Simulation summary

| compound | space group | system | expt. | functional | remark | result |
|---|---|---|---|---|---|---|
| IrCoCu2Al4 | Cmm2 | - | - | PET-OMat-S (machine-learned potential) | - | ΔE$_f$ -0.52 eV atom⁻¹ |
| wurtzite aluminum nitride | P6$_3$mc | -2.25% (11-20) biaxial strain | unstrained AlN (2H, P63mc): thermal conductivity = 2.85 W/(cm K); unstrained AlN (P63mc): thermal conductivity = 170 W/(m K) (packaging material), thermal conductivity = 285 W/(m K) (295 K) | GGA-PBEsol | - | lowest ω$_{opt}$(Γ) (< 0 if imaginary) 234.9 1/cm; κ$_l$,avg (300 K) 345.2 W/(m·K); κ$_L$ (⊥ c, 300 K) 351.8 W/(m·K); lattice thermal conductivity κ$_L$ along c at 300 K 331.9 W/(m·K); average lattice thermal conductivity of the isotopically pure crystal at 300 K 345.6 W/(m·K) |
| IrSnSe$_4$ | C2/m | -1.6% (100) biaxial strain | - | r²SCAN | - | DOS near E$_F$ (about ±0.2 eV) 0.635 states/eV per atom |
| GaAl$_2$P$_2$Sb | I-4m2 | uniaxial strain ε = -1.2% along [001] | - | r²SCAN | - | V/N 23.1 Å³ per atom |
| V$_2$Ru$_3$Zn | P4/mmm | -2.4% [001] uniaxial strain, lateral dimensions fixed | - | r²SCAN | without LO-TO splitting | top zone-centre optical mode 328 1/cm |
| plutonium trichloride | P6$_3$/m | - | - | sX-LDA | - | magnetic moment 1.25 μB per atom |
| YGeS | P4/nmm | - | - | r²SCAN | - | ρ$_{ph}$(300 K) in the ab plane 18.96 uOhm cm; ρ$_{ph}$(300 K) along c 356.0 uOhm cm; electron-phonon coupling strength λ 0.643; mean free path of electrons at 300 K 6.139 nm |
| PtTe | R-3m | - | band gap = 0 eV (a metal, no gap) | N12-SX | - | theoretical band gap 0.00 eV |
| Bi$_2$VSbO$_8$ | I-4 | under 10 GPa | - | HSE | - | V/N 12.3 Å³ per atom |
| MgLaZn$_2$Cd | I-4m2 | constrained to the MgLaZn$_2$In lattice | - | GGA-PBEsol | - | (ρλ)_c 13.50 10⁻¹⁶ Ω m² |
| ZnGa2GeO6 | P-3m1 | - | - | MACE-MPA-0+D3(BJ) (machine-learned potential) | without LO-TO splitting | top zone-centre optical mode 696 1/cm |
| CuAgP | F-43m | - | - | HSE | - | theoretical band gap 0.00 eV |
| RhAu | I41/amd | on the lattice of RhPt | - | r²SCAN | without LO-TO splitting | top zone-centre optical mode 234 1/cm |
| Ag$_2$ScBSe$_4$ | I-4 | - | - | mTASK | - | CBM effective mass 1.22 m0 |
| NbIrSn | F-43m | - | - | r²SCAN | - | V/N 19.9 Å³ per atom |
| Mn$_6$GaSn$_2$Si$_3$ | Cmmm | - | - | MACE-MPA-0 (machine-learned potential) | - | bulk modulus B 83 GPa |
| Al$_2$Ga$_2$P$_2$AsSb | Pmm2 | - | - | LDA | - | highest zone-center phonon frequency of the computed cell 417.4 1/cm; formation energy referenced to the Pmm2 phases of Ga$_4$P$_2$AsSb and Al$_4$P$_2$AsSb 3.343 meV/atom |
| Cs$_2$TeI$_3$Cl$_3$ | Fmm2 | - | - | r²SCAN | - | directional harmonic mean hole mass ⟨1/m$_h$*⟩⁻¹ 1.285 m0 |
| Sr$_4$PbTe$_5$ | I4/m | - | - | GGA-PBEsol | - | V/N 35.6 Å³ per atom |
| 1T-platinum(IV) sulfide | - | +1.5% (10-10) biaxial strain | - | rVV10 | - | strain energy per atom 2.977 meV/atom; mean in-plane stress (negative in compression) 1.633 GPa |
| Au$_2$P$_2$Se$_3$S | P1 | - | - | HSE06+D3(BJ) | - | ΔE$_f$ -0.01 eV atom⁻¹ |
| YAu$_2$Ge$_2$ | I4/mmm | under 3 GPa | - | HSE | - | V/N 19.2 Å³ per atom |
| VRh | Pm-3m | - | - | MACE-MPA-0 (machine-learned potential) | without LO-TO splitting | top zone-centre optical mode 111 1/cm |
| zinc-blende AlAs | F-43m | -0.75% biaxial strain in the (110) plane | unstrained AlAs (F-43m): band gap = 2.13 eV (indirect) | GW (G0W0 from HSE06) | - | theoretical band gap 2.26 eV |
| PbB$_2$GeO$_6$ | R-3 | - | - | optB88-vdW | - | lowest ω$_{opt}$(Γ) (< 0 if imaginary) 94.80 1/cm |
| NbFeP | F-43m | - | - | r²SCAN | - | density 7.070 g cm⁻³; mean NN distance 2.393 angstrom; lattice parameter a 5.527 angstrom; P-site bond length averaged over the 4 nearest neighbours 2.393 angstrom |
| MgTlSbCl6 | P312 | - | - | PET-OMat-S (machine-learned potential) | - | bulk modulus B 16 GPa |
| ordered WSe$_{1.25}$Te$_{0.75}$ | P3m1 | uniaxial strain ε = +1% along [1-100] | - | HSE | - | theoretical min. direct gap 0.795 eV |
| Ti2ZnN | P63/mmc | +2% biaxial strain in the (0001) plane, other dimensions held | - | r²SCAN | - | mean NN distance 2.276 angstrom; minimum distance from N to its nearest neighbors 2.088 angstrom; largest N–ligand distance in the first coordination shell 2.088 angstrom |
| ordered In$_{0.8}$Al$_{0.2}$Sb | I-4 | - | - | LDA | doubtful: it includes the strain energy of another functional's geometry | ΔE$_f$ -0.11 eV atom⁻¹ |
| NaBiHf$_2$O$_6$ | R3 | uniaxial strain ε = +1% along [11-20] | - | GGA-PBEsol | - | strain energy per atom 0.769 meV/atom; longitudinal stress in uniaxial tension (+) or compression (−) 1.864 GPa |
| Zn$_3$HgW$_2$O$_8$ | P1 | uniaxial strain ε = -2.4% along [001] | - | LC-ωPBE | - | theoretical min. direct gap 6.302 eV |